## Cd2HgTe3 (I-4m2)
vdW-DF2 results
elastic constant C44: 13.88 GPa
Poisson's ratio (Hill average): 0.365
longitudinal speed of sound in a polycrystal: 2.763 km/s
transverse speed of sound in a polycrystal: 1.274 km/s
elastic Debye temperature: 125.2 K

## CdZnSSe (R3m, rhombohedral)
MACE-MPA-0+D3(BJ) (machine-learned potential) results
elastic constant C44: 14.64 GPa

## wurtzite GaSb (P63mc)
LDA results
elastic constant C44: 25.84 GPa
Poisson's ratio (Hill average): 0.248
Vickers hardness (empirical estimate): 4.896 GPa
longitudinal speed of sound in a polycrystal: 4.128 km/s
transverse speed of sound in a polycrystal: 2.391 km/s
elastic Debye temperature: 260.1 K
measured: GaSb (F-43m): longitudinal speed of sound = 4.26 km/s (298 K), transverse speed of sound = 2.52 km/s; GaSb (sphalerite, F-43m): Poisson's ratio = 0.3, Vickers hardness = 4.2 GPa; GaSb (zincblende, F-43m): Debye temperature = 274 K (200 K, calorimetric)

## In2Al3P4As (R3m)
GFN1-xTB (tight binding) results
elastic constant C44: 21.74 GPa
Poisson's ratio (Hill average): 0.323
Vickers hardness (empirical estimate): 4.048 GPa
longitudinal speed of sound in a polycrystal: 5.322 km/s
transverse speed of sound in a polycrystal: 2.721 km/s
elastic Debye temperature: 317.5 K

## Al8Te2Se3S3 (P3m1, trigonal)
MACE-MPA-0+D3(BJ) (machine-learned potential) results
elastic constant C44: 10.81 GPa

## InBNAs (R3m, rhombohedral)
PET-OMat-S (machine-learned potential) results
elastic constant C44: 26.08 GPa

## bcc tungsten
optB86b-vdW results
elastic constant C44: 141.9 GPa
Poisson's ratio (Hill average): 0.297
longitudinal speed of sound in a polycrystal: 5.210 km/s
transverse speed of sound in a polycrystal: 2.799 km/s
elastic Debye temperature: 370.6 K
measured: C44 = 160 GPa (bcc), Poisson's ratio = 0.28 (bcc), longitudinal speed of sound = 5.41 km/s (bulk (plate) velocity, drawn), transverse speed of sound = 2887 m/s (293 K), Debye temperature = 400 K (compiled low-temperature limit)

## TaSiC2 (P6_3mc, hexagonal)
PET-OMAD-S (machine-learned potential) results
elastic constant C44: 54.76 GPa
Poisson's ratio (Hill average): 0.312
longitudinal speed of sound in a polycrystal: 6.346 km/s
transverse speed of sound in a polycrystal: 3.318 km/s
elastic Debye temperature: 479.8 K

## purple plague (AuAl2) (Fm-3m, cubic)
LDA results
elastic constant C44: 55.02 GPa
Poisson's ratio (Hill average): 0.339
longitudinal speed of sound in a polycrystal: 4.841 km/s
transverse speed of sound in a polycrystal: 2.392 km/s
elastic Debye temperature: 306.6 K
measured: Debye temperature = 192 K (from 197Au recoil-free fraction, Mössbauer recoil-free fraction)

## face-centered cubic palladium
PBE results
elastic constant C44: 63.60 GPa
measured: C44 = 71.37 GPa (single crystal, 293 K, ultrasonic)

## rock-salt YBi (Fm-3m)
AM05 results
elastic constant C44: 20.99 GPa
Poisson's ratio (Hill average): 0.265
longitudinal speed of sound in a polycrystal: 3.624 km/s
transverse speed of sound in a polycrystal: 2.048 km/s
elastic Debye temperature: 217.1 K

## Rb2Cs2PCl (R-3m)
LDA results
elastic constant C44: 5.35 GPa
Poisson's ratio (Hill average): 0.317
longitudinal speed of sound in a polycrystal: 2.460 km/s
transverse speed of sound in a polycrystal: 1.275 km/s
elastic Debye temperature: 122.7 K

## Sc3In2N5 (I4/mmm, tetragonal)
MACE-MPA-0 (machine-learned potential) results
elastic constant C44: 125.0 GPa

## Sc2Zn2CP2 (P-6m2)
PET-OMAD-S (machine-learned potential) results
elastic constant C44: 38.57 GPa

## Mg2GeSiO6 (R3)
MACE-MPA-0+D3(BJ) (machine-learned potential) results
elastic constant C44: 94.74 GPa
Poisson's ratio (Hill average): 0.248
longitudinal speed of sound in a polycrystal: 8.781 km/s
transverse speed of sound in a polycrystal: 5.085 km/s
elastic Debye temperature: 798.0 K

## ThRh3 (Pm-3m)
PBEsol results
elastic constant C44: 96.59 GPa
Poisson's ratio (Hill average): 0.306
longitudinal speed of sound in a polycrystal: 4.832 km/s
transverse speed of sound in a polycrystal: 2.553 km/s
elastic Debye temperature: 331.4 K